First-principles data

formula & space group & system & expt. & theory & remark & result \\
\hline
CaO & - & - & smallest direct gap = 6.88 eV (NaCl structure, 2 K, at X) & r²SCAN+D3(BJ)-ATM & - & theoretical lowest direct band-gap energy E_dir 4.569 eV \\
cubic CdF3Rb & - & on the lattice of CsCdF3 & - & GGA-PBEsol & - & lowest optical-branch frequency at the BZ center (negative for an imaginary mode) 45.41 cm-1; mean electronic dielectric constant ε∞ 2.440 \\
GeIn2O7Si & Cm & +3% biaxial strain in the (001) plane & - & HSE06@PBE & - & theoretical band gap 4.0 eV \\
β-MnSe & - & - & MnSe (Fm-3m): formation enthalpy = -156.5 kJ/mol (powder, 298 K, Knudsen effusion at 1414-1628 K) & MACE-MPA-0 (machine-learned potential) & not the ground state & formation energy per atom -0.4 eV atom⁻¹ \\
Se4SnZr & - & freestanding sheet & - & optB88-vdW & - & work function φ 6.2 eV \\
GeMgSSe & R3m & - & - & GGA-PBE & - & B0 56 GPa \\
MoSTe3W & P3m1 & - & - & rev-vdW-DF2 & - & average volume per atom 23 Å³/atom \\
GeSi & R-3m & +3% biaxial strain in the (10-10) plane & - & GFN1-xTB (tight binding) & - & lowest optical-branch frequency at the BZ center (negative for an imaginary mode) 76.06 cm-1 \\
MgO2Zn & R3m & at 2 GPa & - & PET-MAD-S 1.6+D3(BJ) (machine-learned potential) & - & average volume per atom 12 Å³/atom \\
BiSbSe3 & Cc & -1% biaxial strain in the (100) plane & - & WC & - & E_strained − E_unstrained 1.328 meV/atom; half-trace of the in-plane stress tensor (compression negative) -0.830 GPa \\
HfNbSe6Zr & - & freestanding sheet, +0.75% biaxial strain in its plane & - & revPBE & - & work function φ 5.0 eV \\
Ag3FeNi2O6 & C2/m & - & - & PBE+U & - & a-axis lattice constant 16.24 Å; unit-cell edge length b 3.005 Å; unit-cell edge length c 6.067 Å; lattice angle β of the conventional cell 111.4 ° \\
FeLa2S6Ti & Fm-3m & - & - & GGA-PBEsol & doubtful & density of electronic states g(E) within roughly 0.2 eV on either side of the Fermi level 0.246 states/eV per atom \\
Cs2NbO6Ta & Pmm2 & -1.2% biaxial strain in the (001) plane & - & GGA-PBEsol & - & theoretical lowest direct band-gap energy E_dir 2.545 eV \\
N3Nb2Zr & I4/mmm & - & - & GGA-PBE & - & ρ_calc 7.836 g/cm^3; average nearest-neighbor distance ⟨dNN⟩ 2.195 Å; a-axis lattice constant 3.162 Å; unit-cell edge length c 13.52 Å; mean bond length between the Zr site and its 6 nearest neighbours 2.234 Å \\
MgGeN2 & P3m1 & +1.6% uniaxial strain along [0001], other dimensions held & - & PBE+D3 & - & E_strained − E_unstrained 2.567 meV/atom; stress along the uniaxial loading direction (positive for tension) 4.350 GPa \\
Hf2ZrGeO8 & Pmm2 & - & - & GGA-PBE & - & formation energy per atom -2.8 eV atom⁻¹ \\
Sb2Se2Te & R-3m & +3% biaxial strain in the (0001) plane, other dimensions held & - & PBE+D3(BJ) & - & lowest optical-branch frequency at the BZ center (negative for an imaginary mode) 48.99 cm-1 \\
AlAs2CuZn & Pmmm & - & - & PBE+D3(BJ) & - & density of states at the Fermi level 0.472 states/eV per atom \\
Ag2CdSn & Fm-3m & at 12 GPa & - & GGA-PBE & doubtful & avg. Fermi velocity vF 10.31 10⁵ m/s \\
cubic perovskite BaO3Ru & - & - & saturation moment per atom = 0.16 μB (3C cubic perovskite) & GGA-PBE & doubtful & magnetic moment per atom 0.4 μB/atom \\
CNbTa & P3m1 & -1.5% biaxial strain in the (0001) plane & - & r²SCAN & - & density of electronic states g(E) within roughly 0.2 eV on either side of the Fermi level 0.242 states/eV per atom \\
CdMg2O3 & C2/m & +0.75% biaxial strain in the (100) plane & - & r²SCAN+D4 & - & theoretical lowest direct band-gap energy E_dir 2.974 eV \\
K3O8Ta & I-42m & +1.6% biaxial strain in the (001) plane & - & GGA-PBEsol & - & average volume per atom 15 Å³/atom \\